| Crystal | System | Method | Remark | Calculated widest gap near the Fermi level [eV] | experimental value |
|---|---|---|---|---|---|
| ε-GaSe | V_{Se}[0] (site 1 of 2), 32-atom cell | HSE06@PBE | doubtful | 0.664 | undoped GaSe (P-6m2): band gap 2.03 eV (300 K, quoted from Bube 1960) |